First-principles data

Q: What does SevenNet-l3i5 (machine-learned potential) give for trigonal TaHf2C2N (space group #164)?
A: The GH is 138.5 GPa, the aggregate Young's modulus Y (VRH) is 354.4 GPa, the elastic stiffness coefficient c11 is 443.2 GPa, the elastic stiffness coefficient c12 is 176.8 GPa, the elastic stiffness coefficient c13 is 183.3 GPa and the elastic stiffness coefficient c33 is 439.3 GPa.

Q: What does PBEsol give for high-pressure rhombohedral KO3Cl?
A: The elastic stiffness coefficient c33 is 14.35 GPa, the elastic stiffness coefficient c44 is 12.71 GPa, the Hill-averaged Poisson ratio is 0.232, the longitudinal sound speed in the polycrystalline material is 3.505 km s⁻¹, the speed of sound (shear waves, polycrystal) is 2.070 km s⁻¹ and the θD^el is 269.6 K.

Task: estimate the PBE result for trigonal SnAuPdSb (space group #156).
Answer: volume 22.7 Å³ per atom

Task: estimate the GW (G0W0@PBE) result for zinc(II) oxide.
Answer: computed band gap 2.04 eV
Experiment gives it a band gap of 3.4 eV (0 K).

Q: What does PBEsol give for rhombohedral NaSbN2 (space group #166)?
A: The volume is 12.6 Å³ per atom.

Task: estimate the r2SCAN result for hexagonal tantalum phosphide (space group #194) (remark: doubtful).
Answer: electron-phonon mass enhancement parameter λ 0.411

Task: estimate the PBEsol result for cubic Ba3K (space group #225).
Answer: crystallographic density Dx 3.050 g/cm^3, average nearest-neighbor distance ⟨dNN⟩ 4.304 Å, cell parameter a 9.940 Å, average distance from K to its 8 nearest neighbors 4.304 Å and average distance from Ba to its 8 nearest neighbors 4.304 Å

Q: What does PBE give for orthorhombic MoWCSi (space group #25)?
A: The DOS near EF (about ±0.2 eV) is 0.469 states/eV per atom and the mean Fermi speed is 3.824 10⁵ m/s.

Task: estimate the PBE+D3(BJ) result for cubic strontium fluoride (space group #225).
Answer: volume 16.4 Å³ per atom
When SrF2 (Fm-3m) is measured, the volume is 15.54 Å³/atom (diffraction).

Q: What does LDA give for tetragonal CuTi (space group #123) (in the TiGa lattice)?
A: The DOS near EF (about ±0.2 eV) is 1.310 states/eV per atom, the mean Fermi speed is 3.591 10⁵ m/s, the highest spin magnetic moment among all atomic sites is 0.000 Bohr magnetons, the Drude plasma energy ħω_p averaged over directions is 6.151 eV, the intraband plasma energy for polarisation parallel to the basal plane is 6.500 eV and the c-axis unscreened plasma energy is 5.385 eV.

Q: What does PBEsol give for rhombohedral NbHfB2 (space group #166)?
A: The resistivity ρ at 300 K is 8.2 μΩ·cm.

Task: estimate the PET-OMAD-S (machine-learned potential) result for chalcopyrite silver aluminium telluride.
Answer: GH 16.31 GPa, aggregate Young's modulus Y (VRH) 43.89 GPa, elastic stiffness coefficient c11 62.76 GPa, elastic stiffness coefficient c12 40.91 GPa, elastic stiffness coefficient c13 40.55 GPa and elastic stiffness coefficient c33 58.17 GPa

Task: estimate the PBEsol result for orthorhombic AuLa (space group #63).
Answer: formation energy per atom -0.79 eV/atom

Task: estimate the GW (G0W0@PBE) result for aluminum nitride (external pressure of 10 GPa).
Answer: computed minimum direct band gap 6.087 eV
When AlN (adamantine, P63mc) at ambient pressure is measured, the band gap is 6.2 eV (300 K).

Q: What does PBEsol give for tetragonal AlInSb2 (space group #115) ((001) biaxial strain, ε = -1.5%)?
A: The cell parameter a is 4.420 Å, the cell length c is 6.423 Å, the crystallographic density Dx is 5.099 g/cm^3, the average nearest-neighbor distance ⟨dNN⟩ is 2.703 Å, the shortest In–neighbor distance in the first coordination shell is 2.793 Å and the distance from In to its farthest first-shell neighbor is 2.793 Å.

Q: What does PET-OMAD-S (machine-learned potential) give for cubic Rh3Cu (space group #221)?
A: The GH is 102.8 GPa, the aggregate Young's modulus Y (VRH) is 270.9 GPa, the largest normal-mode wavenumber at the simulation cell's Brillouin-zone center is 229.6 cm^-1, the alloy formation energy referenced to the Fm-3m phases of rhodium and copper is 111.6 meV/atom, the Hill-averaged Poisson ratio is 0.317 and the longitudinal sound speed in the polycrystalline material is 5.701 km s⁻¹.

Q: What does PBEsol give for TiSi3C4 (space group P-4m2)?
A: The elastic stiffness coefficient c13 is 139.1 GPa, the elastic stiffness coefficient c33 is 344.0 GPa, the elastic stiffness coefficient c44 is 74.59 GPa, the Hill-averaged Poisson ratio is 0.301, the longitudinal sound speed in the polycrystalline material is 9.857 km s⁻¹ and the speed of sound (shear waves, polycrystal) is 5.263 km s⁻¹.

Q: What does PET-OMAD-S (machine-learned potential) give for cubic SnAuLi2 (space group #216) (external pressure of 8 GPa) (remark: without LO-TO splitting)?
A: The maximum zone-center phonon frequency (no LO-TO splitting) is 395 cm^-1.

Q: What does PBEsol give for cubic Al2AuCo (space group #225)?
A: The volume is 13.6 Å³ per atom.

Q: What does PBE+rVV10L give for hcp elemental silver (remark: without LO-TO splitting)?
A: The maximum zone-center phonon frequency (no LO-TO splitting) is 163 cm^-1.

Q: What does PBEsol+D3 give for hexagonal SnKP (space group #194) (in the KZnP lattice)?
A: The DOS near EF (about ±0.2 eV) is 0.565 states/eV per atom.

Q: What does PBEsol give for tetragonal Nb3Ta (space group #123)?
A: The in-plane ρλ product is 4.241 10⁻¹⁶ Ω m² and the ρ × λ parallel to the c axis is 4.156 10⁻¹⁶ Ω m².

Task: estimate the HSE06 result for half-Heusler NiScSb (uniaxial [001] strain of -1.2%).
Answer: computed minimum direct band gap 1.654 eV

Task: estimate the PBEsol result for tetragonal HfSiC2 (space group #115).
Answer: elastic stiffness coefficient c44 17.94 GPa, Hill-averaged Poisson ratio 0.401, longitudinal sound speed in the polycrystalline material 5.527 km s⁻¹, speed of sound (shear waves, polycrystal) 2.245 km s⁻¹ and θD^el 322.4 K

Q: What does PET-OMAD-S (machine-learned potential) give for tetragonal HgCu2Ni (space group #123)?
A: The elastic stiffness coefficient c44 is 65.91 GPa, the Hill-averaged Poisson ratio is 0.347, the longitudinal sound speed in the polycrystalline material is 4.200 km s⁻¹, the speed of sound (shear waves, polycrystal) is 2.034 km s⁻¹ and the θD^el is 288.7 K.

Q: What does revPBE give for Sc2AlN3 (space group I4/mmm)?
A: The me* is 0.23 m_e.

Q: What does r2SCAN give for cubic potassium calcium fluoride (space group #221)?
A: The crystallographic density Dx is 2.608 g/cm^3, the average nearest-neighbor distance ⟨dNN⟩ is 2.396 Å, the cell parameter a is 4.426 Å and the average K-site bond length (12 nearest neighbors) is 3.130 Å.
Measurements on KCaF3 (Pnma) find a density of 2.67 g/cm³ (single crystal, laser host, lightly Yb-doped).

Q: What does r2SCAN give for hexagonal beryllium (space group #194)?
A: The DOS near EF (about ±0.2 eV) is 0.064 states/eV per atom, the Drude plasma energy ħω_p averaged over directions is 5.998 eV, the intraband plasma energy for polarisation parallel to the basal plane is 6.395 eV, the c-axis unscreened plasma energy is 5.114 eV, the product of resistivity and electron mean free path, averaged over directions is 18.45 10⁻¹⁶ Ω m² and the in-plane ρλ product is 16.73 10⁻¹⁶ Ω m².

Task: estimate the PBEsol result for rutile magnesium fluoride (uniaxial [001] strain of +2%).
Answer: lowest Γ-point phonon frequency excluding acoustic modes (imaginary reported as negative) 80.42 cm^-1, direction-averaged lattice contribution to the thermal conductivity at 300 K 17.85 W m⁻¹ K⁻¹, in-plane (⊥ c) lattice thermal conductivity at 300 K 15.16 W m⁻¹ K⁻¹, lattice thermal conductivity κL along c at 300 K 23.23 W m⁻¹ K⁻¹ and orientation-averaged phonon thermal conductivity at 300 K for isotopically pure material 18.09 W m⁻¹ K⁻¹
Measurements on unstrained MgF2 (P42/mnm) find a thermal conductivity of 14.7 W/(m K) (ceramic, 300 K, hot pressed) and a thermal conductivity of 21 W/(m K) (single crystal, in the basal plane). Measurements on unstrained MgF2 (rutile, P42/mnm) find a thermal conductivity of 21 W/(m K) (single crystal, along c, 300 K).

Task: estimate the PET-OMat-S+D3(BJ) (machine-learned potential) result for tetragonal Al2GaP2N (space group #119).
Answer: GH 61.27 GPa, aggregate Young's modulus Y (VRH) 154.1 GPa, elastic stiffness coefficient c11 210.4 GPa, elastic stiffness coefficient c12 45.33 GPa, elastic stiffness coefficient c13 78.80 GPa and elastic stiffness coefficient c33 135.8 GPa

Q: What does B3LYP give for B2NP (space group P-4m2) (+4.5% uniaxial strain along [001])?
A: The computed band gap is 2.34 eV.

Task: estimate the PBEsol result for TiAgIr2 (space group P4/mmm).
Answer: volume 14.6 Å³ per atom